crystal	space group	method	atomic volume [Å³/atom]	measured
chalcopyrite TlCuSe2	-	r2SCAN+rVV10	25.2	volume 24.81 Å³/atom (diffraction)
Ba4Zr3S10	I4/mmm	r2SCAN+rVV10	26.2	-